DFT results

NiAuSnSb, slab cut parallel to the (11-20) plane, thickness: approx. 10 Å, indexing: ordered cell, substitution: In for outermost Sn by HSEsol → density of electronic states g(E) within roughly 0.2 eV on either side of the Fermi level 0.378 states/eV per atom
WPd12(001) [Im-3], 7.3 Å thick by HSEsol → density of electronic states g(E) within roughly 0.2 eV on either side of the Fermi level 0.497 states/eV per atom
RuGeSi(001) [P4/nmm], 16.1 Å thick by mBEEF → density of electronic states g(E) within roughly 0.2 eV on either side of the Fermi level 0.368 states/eV per atom
ZrNbN(100) [P4/nmm], 8.2 Å thick by TM → density of electronic states g(E) within roughly 0.2 eV on either side of the Fermi level 0.709 states/eV per atom
Ca2Sn2AsP [P4mm], (110) surface, 8.9 Å film by HSE06 → density of electronic states g(E) within roughly 0.2 eV on either side of the Fermi level 0.137 states/eV per atom
CeSb [Fm-3m] by LDA (VWN) → density of electronic states g(E) within roughly 0.2 eV on either side of the Fermi level 5.440 states/eV per atom, Fermi velocity averaged over the Fermi surface 0.500 10⁵ m/s, near-EF spin polarization 88.04 %, highest spin moment of any atom 0.712 μB [measured: ordered moment = 2 μB (magnetically ordered phases, for Ce, quoted from earlier experiments)]
RbCuCl3 [I4/mcm], (100) surface, 3.5 Å film by r2SCAN (remark: doubtful: the k-mesh, or the interpolation on it, may be too coarse) → density of electronic states g(E) within roughly 0.2 eV on either side of the Fermi level 0.013 states/eV per atom
Pd8Cu [I4/mmm], (110) surface, 17.3 Å film by HISS → density of electronic states g(E) within roughly 0.2 eV on either side of the Fermi level 0.755 states/eV per atom